Computed values

At the DFT (LDA) level, Ti2Cd in I4/mmm shows a volume of 17.0 Å^3/atom. When it is measured, the volume is 18.36 Å³/atom (diffraction). According to DFT-PBEsol, MgCdS2 in P3m1 (uniaxial strain ε = -1.5% along [0001]) has a volume of 23.5 Å^3/atom. According to DFT-PBEsol, β-brass (CuZn) in Pm-3m (+2% equibiaxial strain in (111)) has a density of states within about 0.2 eV of the Fermi energy of 0.248 states/eV per atom, an average Fermi velocity of 13.23 10⁵ m/s, a polarization-averaged intraband plasma energy of 9.682 eV, a basal-plane Drude plasma energy ħω_p of 9.660 eV, a c-axis Drude plasma frequency of 9.727 eV and an orientation-averaged ρλ product of 7.105 10⁻¹⁶ Ω m². At the Stillinger-Weber (force field) level, ZnSe (+1.6% equibiaxial strain in (001)) (remark: without LO-TO splitting) shows an ω_max(Γ) of 335 1/cm. As measured, unstrained ZnSe (zinc blende, F-43m) has a highest zone-centre phonon of 205 cm⁻¹ (powder, 300 K, Raman scattering). At the DFT-PBEsol level, In4Sb3P in P-43m shows a D_calc of 5.522 g/cm³, an average nearest-neighbour interatomic distance of 2.683 angstrom, a unit cell dimension a of 6.360 angstrom, an average distance from P to its 4 nearest neighbors of 2.609 angstrom and an average distance from Sb to its 4 nearest neighbors of 2.806 angstrom. At the DFT-PBEsol level, GaN (uniaxial strain ε = -2% along [0001]) shows a mean strain normal to the load axis of 0.413 %. According to DFT (LDA), InScN2 in P-4m2 has a volume of 14.4 Å^3/atom. At the PBEsol0 level, Cs3RbI4 in Pm-3m shows a calculated VBM–CBM gap of 5.53 eV. According to DFT (LDA), TiCu in Pnma has a density of states within about 0.2 eV of the Fermi energy of 1.215 states/eV per atom. At the DFT-PBEsol level, phi-AgIn2 in I4/mcm (-0.5% biaxial strain in the (001) plane) shows a volume of 21.6 Å^3/atom. Measurements on unstrained AgIn2 (I4/mcm) find a volume of 22.17 Å³/atom (diffraction). According to DFT-PBEsol, LaFe2P2 in I4/mmm has a second-order elastic constant C33 of 132.0 GPa, a second-order elastic constant C44 of 93.94 GPa, a Poisson's ratio from the Hill-averaged bulk and shear moduli of 0.240, a polycrystalline longitudinal elastic wave velocity v_l of 6.045 km/s, a shear sound speed (polycrystalline) of 3.537 km/s and a Debye temperature Θ_D from the average sound velocity of 470.5 K. At the DFT-PBEsol level, double perovskite Cs2NaBiCl6 (remark: without LO-TO splitting) shows an ω_max(Γ) of 276 1/cm. Measurements on Cs2NaBiCl6 (Fm-3m) find a highest zone-centre phonon of 286 cm⁻¹ (film, Raman). At the DFT-PBEsol level, BaPb3Se4 in Pm-3m shows a formation energy from the elements of -0.89 eV per atom. According to GW (G₀W₀@LDA), cubic BaF2 in Fm-3m (12 GPa) has a calculated VBM–CBM gap of 10.49 eV. In the lab, BaF2 (cubic fluorite, Fm-3m) at ambient pressure shows a band gap of 11.0 eV. According to GW (G₀W₀@PBE), LaYO3 in P3m1 (6 GPa) has a calculated E_g (direct) of 6.234 eV. According to PET-OMAD-S (machine-learned potential), CaAg3 in Pm-3m has a volume of 19.6 Å^3/atom. According to DFT-PBE, InF3 in R-3c has a calculated E_g (direct) of 4.288 eV. When it is measured, the band gap is 8.2 eV. According to DFT-PBE, CoAgAl3 in P3m1 has a formation energy from the elements of -0.28 eV per atom. According to DFT (r2SCAN), NbMoSiC in P-6m2 has an incompressibility of 232 GPa. At the rev-vdW-DF2 level, BN in P-6m2 (-3% equibiaxial strain in (0001)) shows an E_strained − E_unstrained of 58.82 meV atom⁻¹ and an avg. in-plane stress (+ = tension) of -37.65 GPa. According to HSE06@PBE, Mg2SiO4 in Fd-3m (+0.8% biaxial strain in the (001) plane) has a calculated E_g (direct) of 6.824 eV. When unstrained Mg2SiO4 (Pnma) is measured, the optical gap is 8.4 eV (optical absorption and reflectivity). According to DFT (r2SCAN), SrHgO2 in R-3m (+1.5% equibiaxial strain in (0001)) has an E_strained − E_unstrained of 2.071 meV atom⁻¹ and an avg. in-plane stress (+ = tension) of 1.246 GPa. At the EAM (force field) level, PtCuAl3 in P3m1 shows a volume of 15.8 Å^3/atom. According to LAK, MgZnSe2 in R3m has a CBM effective mass of 0.18 m_e.